Computed values

LaScAl2O6 (P4/mmm)
functional: PBE
calculated smallest direct gap: 2.463 eV

As2Se3, sheet
functional: HSE06@PBE
calculated smallest direct gap: 2.408 eV

CdS2Sn (#187)
functional: PBE0@PBE
calculated smallest direct gap: 1.814 eV

Cd2SnO4 (Pbam)
functional: HSE06@PBE
calculated smallest direct gap: 1.859 eV

rock-salt lead selenide (#225), [111] axis strained uniaxially by -2%
functional: GW (G0W0 from PBE)
calculated smallest direct gap: 0.573 eV
observed: unstrained PbSe (rocksalt, Fm-3m): smallest direct gap = 0.29 eV (300 K, direct)

BaSrZr2O6 (P4/mmm), +1% biaxial strain in the (001) plane
functional: HSE06@PBE
calculated smallest direct gap: 5.356 eV

KO6ScTi2 (#25)
functional: LDA
calculated smallest direct gap: 3.063 eV

CuAu-ordered Ga2AsP (P-4m2)
functional: PBEsol
calculated smallest direct gap: 0.966 eV
observed: GaP0.5As0.5 (alloy, F-43m): smallest direct gap = 2.04 eV (polycrystal, 1e+17 carriers per cm³, 300 K, electroreflectance)

Ga4TeSe2S (R3m), +4.5% biaxial strain in the (0001) plane, other dimensions held
functional: PBE+D3(BJ)
calculated smallest direct gap: 0.444 eV

MgPb2SSe2 (#71), +1% biaxial strain parallel to (010)
functional: PBE0@PBE
calculated smallest direct gap: 2.105 eV

Cd2S2SeZn (#156), [11-20] axis strained uniaxially by +3.6%
functional: GW (G0W0 from PBE)
calculated smallest direct gap: 1.630 eV

matlockite ClFPb, -1% biaxial strain parallel to (100)
functional: PBEsol
calculated smallest direct gap: 3.367 eV
observed: unstrained ClFPb (P4/nmm): optical gap = 4.59 eV (single crystal, transmission edge)

Cl2NbS2 (#12), [001] axis strained uniaxially by -1.2%
functional: PBE
calculated smallest direct gap: 1.369 eV

MgO2Sn (#166)
functional: WC
calculated smallest direct gap: 1.219 eV

ordered Ga0.8Al0.2As (#119), constrained to the Ga4AlP5 lattice
functional: PBE
calculated smallest direct gap: 1.260 eV
observed: Ga0.8Al0.2As (alloy, F-43m): band gap = 1.7 eV (film, host layers of quantum well solar cell)

Ba2InO6Sb (#123)
functional: r2SCAN
calculated smallest direct gap: 1.741 eV

HfO6SnSr2 (#87), -3% biaxial strain parallel to (001)
functional: HSE06@PBE
calculated smallest direct gap: 6.457 eV

ordered YIn0.5Ga0.5O3 (#164)
functional: HSE06
calculated smallest direct gap: 2.750 eV

Cl8SbTa (#65), at 1.5 GPa
functional: optB88-vdW
calculated smallest direct gap: 1.355 eV

LiAuO (Fddd)
functional: HSE06@PBE
calculated smallest direct gap: 1.390 eV

1T-HfS2 (P-3m1), +3.38% shear strain between [1-100] and [11-20]
functional: GW (G0W0 from PBE)
calculated smallest direct gap: 2.807 eV

ordered Sc0.5In0.5N (#123)
functional: GW (G0W0 from PBE)
calculated smallest direct gap: 1.106 eV

ordered Mg0.375Cd0.125Zn0.5O (#6), +2.4% (001) biaxial strain, out-of-plane dimension fixed
functional: PBE
calculated smallest direct gap: 1.269 eV

Ge6HfSi5 (#8)
functional: HSE06
calculated smallest direct gap: 0.651 eV

lanthanum copper oxyselenide (#129), +1% biaxial strain parallel to (001)
functional: WC
calculated smallest direct gap: 1.353 eV
observed: unstrained LaCuOSe (ZrCuSiAs type, P4/nmm): band gap = 2.8 eV

ordered Ba0.5Sr0.5HfO3 (#123)
functional: PBE
calculated smallest direct gap: 3.936 eV

CPH6F, sheet
functional: PW91
remark: doubtful
calculated smallest direct gap: 5.074 eV

wurtzite indium nitride (#186), at 4.5 GPa
functional: HSE06
calculated smallest direct gap: 0.859 eV
observed: InN (P63mc) at ambient pressure: band gap = 0.69 eV

CuScO2 (P63/mmc), on the lattice of CuGaO2
functional: GW (G0W0 from PBEsol)
calculated smallest direct gap: 2.979 eV
observed: unstrained CuScO2 (3-layer polytype, R-3m): optical gap = 3.88 eV (powder, UV-vis absorption spectra)

ordered W0.25Mo0.75S2, sheet
functional: HSE06@PBE
calculated smallest direct gap: 2.216 eV

ordered Sn0.75Si0.25O2 (#10)
functional: GW (G0W0 from PBE)
calculated smallest direct gap: 3.173 eV

MgO2Sr (#166), at 4 GPa
functional: AM05
calculated smallest direct gap: 3.793 eV